{"formula": "CdBeTe2", "sg": "P-42c", "xc": "r²SCAN+rVV10", "K0 [GPa]": 51}
{"formula": "LuNbO₄ (lutetium niobate)", "sg": "I4₁/amd", "xc": "r²SCAN", "cell volume per atom [Å^3/atom]": 14.0}
{"formula": "CoIr₃Be₄", "sg": "Im3̄m", "xc": "r²SCAN", "calculated band gap [eV]": 0.00}
{"formula": "Al5C3N", "sg": "P63/mmc", "case": "(20-21) surface", "xc": "r²SCAN", "remark": "may be polar", "E_surf [J/m^2]": 2.03}
{"formula": "K₃YH₆", "sg": "P2₁/c", "xc": "an estimate of Ce³⁺'s light (PBEsol ΔSCF and a learned potential's force constants, scaled to measurement)", "est. Ce(III) 5d-to-4f transition energy in emission [eV]": 2.04}
{"formula": "Na₈Au₂Te₅Cl₃₀", "sg": "P1̄", "xc": "r²SCAN+rVV10", "cell volume per atom [Å^3/atom]": 26.7}
{"formula": "LaNiSi", "sg": "I41md", "xc": "r²SCAN", "average surface energy of the equilibrium crystal shape [J/m^2]": 1.19, "flatness of the Wulff construction": 1, "elongation of the equilibrium morphology": 1.1, "degree of sphericity of the equilibrium crystal habit": 0.94, "formation energy of a 5 nm nanoparticle [eV atom⁻¹]": -0.541}
{"formula": "Zr₂Zn₃", "sg": "I4/mmm", "xc": "r²SCAN", "density [g/cm³]": 7.23, "energy relative to competing phases [meV atom⁻¹]": 97, "cohesive energy Ec [eV atom⁻¹]": 3.42, "D(EF) [per eV per atom]": 0.64}